First-principles data

Q: What does HSE06 give for Ti6ZrHfGe4 (Amm2, no. 38) (remark: doubtful: it includes the strain energy of another functional's geometry)?
A: The heat of formation is -0.7 eV/atom.

Task: estimate the r2SCAN result for CaCuO2 (P21/m) (at 4 GPa).
Answer: density of electronic states g(E) within roughly 0.2 eV on either side of the Fermi level 0.228 states/eV per atom

Q: What does BLYP give for CoIn2 (P6222) (at 7.5 GPa) (remark: doubtful: it includes the strain energy of another functional's geometry)?
A: The enthalpy difference with respect to the Fddd structure is 7.910 meV/atom.

Task: estimate the HSE12 result for Ga2MgTe4 (Ama2, no. 40).
Answer: median of the optical transition energies 5.169 eV

Q: What does rVV10 give for carbonyl sulphide (R3m, no. 160) (at 2 GPa)?
A: The cell volume per atom is 17 Å³/atom.

Task: estimate the PET-OMAD-S (machine-learned potential) result for CdMgZn3O5 (P1).
Answer: cell volume per atom 13 Å³/atom

Q: What does SOGGA11 give for Al3TaTi2 (Cmmm, no. 65)?
A: The cell volume per atom is 17 Å³/atom.

Q: What does LDA give for TaLiO2 (P63/mmc, no. 194)?
A: The VRH shear modulus G is 122.0 GPa, the Hill-averaged Young's modulus is 299.6 GPa, the C11 is 503.6 GPa, the C12 is 127.0 GPa and the C13 is 54.51 GPa.

Task: estimate the PBEsol result for Ba4O2TeSe (Amm2, no. 38).
Answer: median of the optical transition energies 5.267 eV

Q: What does PBEsol give for neptunium(III) chloride (P63/m, no. 176)?
A: The cell volume per atom is 24 Å³/atom.
In experiments on it, the volume is 25.36 Å³/atom (diffraction).

Q: What does HSE06 give for InCrTe4 (P2/m, no. 10) (-3% uniaxial strain along [010]) (remark: doubtful: it relaxed to a cell whose proportions differ from the given one's by over 8%)?
A: The net magnetic moment μ is 0.0 μ_B/atom.

Task: estimate the PET-MAD-S 1.6 (machine-learned potential) result for PbPtBa (P213, no. 198).
Answer: cell volume per atom 32 Å³/atom